First-principles data

| Compound | Symmetry | Case | Functional | Remark | Result | experiment |
|---|---|---|---|---|---|---|
| GeSiO4 | No. 82 | Sb_Si center, sublattice concentration 1/5 | PBE | doubtful | substitution energy 5.61 eV | - |
| AgLi | No. 166 | - | LDA | - | average volume per atom 14.2 A^3/atom | AgLi (Pm-3m): volume 15.90 Å³/atom (diffraction) |
| (100)-oriented Cd5S4Se surface | No. 44 | 4.2 Å slab | r2SCAN | - | IP 6.12 eV | - |
| (010)-oriented WTiSi2 surface | No. 187 | 7.4 Å slab | PBE | - | surface energy σ 2.07 J/m^2 | - |
| (010)-oriented ZrNbZn2 surface | No. 38 | 4.7 Å slab | PBE | - | surface energy σ 1.47 J/m^2 | - |
| Li2AlBS4 | No. 82 | - | PBE | - | average volume per atom 17.7 A^3/atom | - |
| ScBi2AlO6 | No. 146 | Sn_Bi center (site 1 of 2), sublattice concentration 1/6 | HSE06 | - | calculated E_gap (HOMO-LUMO) 0.859 eV; highest spin magnetic moment among all atomic sites 0.388 μB | - |
| 8H-SiC | - | B_C center (site 3 of 4), doped with 12.5% boron | revPBE | doubtful | net magnetic moment of the simulation cell (spin only) 0.001 μB; highest spin magnetic moment among all atomic sites 0.000 μB | - |
| VMoN2 | No. 187 | Sn_Mo center, sublattice concentration 1/8 | r2SCAN+SOC | doubtful: the average over energy may be far from the value at the Fermi level itself, and can even change the other way | density of states N(E) averaged over approximately E_F ± 0.4 eV 0.477 states/eV per atom | - |
| Al5P3As2 | R3m | (11-20) surface, 7.9 Å film | PBE | - | calculated direct band gap 1.471 eV | - |
| Nb2S3Se | No. 156 | Br_Se center, sublattice concentration 1/4 | LDA | - | density of states N(E) averaged over approximately E_F ± 0.4 eV 0.597 states/eV per atom | - |
| Janus SnSSe | P3m1 | sheet, 3 layers | r2SCAN+D3(BJ) | doubtful | IP 6.66 eV | - |
| (110)-oriented MnIrB4 surface | No. 25 | 7.3 Å slab | PBE | doubtful | calculated bandgap 0.00 eV | - |
| LiGaAsI | R3m | Cd substituting for Li, 25% Cd | PBE | - | calculated widest DOS gap near the Fermi level E_F 0.445 eV; calculated E_gap (HOMO-LUMO) 0.000 eV | - |
| (010)-oriented SnGeSeTe surface | No. 8 | 10.4 Å slab | PET-OMat-S (machine-learned potential) | - | surface energy σ 0.27 J/m^2 | - |
| PbBr2 | No. 156 | neutral Pb_i center, 36-atom host supercell, Br-rich regime | rVV10 | - | E_form 5.02 eV | - |
| WMoS2Te2 | No. 156 | neutral v_W center, 24-site supercell, all Δμ = 0 relative to the elemental phases | MACE-MPA-0 (machine-learned potential) | doubtful: it includes the strain energy of another functional's geometry | E_form 1.91 eV | - |
| Sn2Si3CGe4 | No. 44 | - | PBE | - | density of states N(E) averaged over approximately E_F ± 0.4 eV 0.143 states/eV per atom | - |
| CsKBr2 | No. 166 | - | PBE | - | softest optical mode frequency at q = 0 (negative if unstable) 55.20 cm-1; average electronic part of the relative permittivity 2.520 | - |
| LaNi2Pt3 | No. 65 | - | SevenNet-l3i5 (machine-learned potential) | - | G_H 56.72 GPa; E_Hill 151.2 GPa; maximum zone-centre vibrational frequency of the computational cell 242.2 cm-1; ΔH_mix relative to LaNi5 (P6/mmm) and LaPt5 (P6/mmm) -43.05 meV per atom; Poisson's ratio from the Hill-averaged bulk and shear moduli 0.333; polycrystalline longitudinal elastic wave velocity v_l 4.108 km s⁻¹ | - |
| HfNbS4 | P2/m | sheet, 2 layers | PBE+D3(BJ) | - | work function Φ 5.37 eV | - |
| BN | - | Ge substituting for N in a sheet, 1 in 16 | HSEsol | - | IP 5.98 eV | - |
| WGeSi | Cmcm | - | PBE | - | a-axis length 4.652 Å; lattice constant b 8.072 Å; c-axis length 4.646 Å; crystal density 10.83 g/cm3; average nearest-neighbour interatomic distance 2.651 Å; minimum interatomic distance 2.650 Å | - |
| GaAlSb2 | No. 160 | - | PBE | - | calculated widest DOS gap near the Fermi level E_F 0.413 eV; calculated E_gap (HOMO-LUMO) 0.413 eV | - |
| NiAs-type PdSb | - | Sn_Sb center, sublattice concentration 1/16 | LDA | - | density of states N(E) averaged over approximately E_F ± 0.4 eV 0.426 states/eV per atom | - |
| Ge6Si | No. 1 | Al_Ge center (site 1 of 12), sublattice concentration 1/24 | MACE-MPA-0 (machine-learned potential) | - | substitution energy 0.26 eV | - |
| L12 Ni3Fe | Pm-3m | (111) surface, 8.1 Å film | PBEsol | - | net magnetization 1.21 μB per atom | - |
| Sc2Ni2Sn | No. 127 | - | PBEsol | - | a-axis length 7.008 Å; c-axis length 3.356 Å; crystal density 6.570 g/cm3; average nearest-neighbour interatomic distance 2.592 Å; minimum interatomic distance 2.450 Å | a = 7.093, c = 3.38 Å (diffraction) |
| (11-20)-oriented ScAlSb2 surface | No. 160 | 4.5 Å slab | HSE06 | doubtful: the cells may differ in a second way, such as a distortion that only some of them made, so their differences needn't come from the stated change | conduction band minimum below the vacuum level 3.70 eV | - |
| CrO3 | No. 40 | N_O center (site 2 of 3), doped with 16.7% nitrogen | vdW-DF-cx+U | - | calculated E_gap (HOMO-LUMO) 0.217 eV | - |
| WMoSe2Te2 | No. 187 | - | HSE06@PBE | - | calculated widest DOS gap near the Fermi level E_F 1.233 eV; calculated E_gap (HOMO-LUMO) 1.233 eV | - |
| InP | I-4m2 | - | PBE | - | average volume per atom 26.5 A^3/atom | InP (F-43m): volume 25.41 Å³/atom (diffraction) |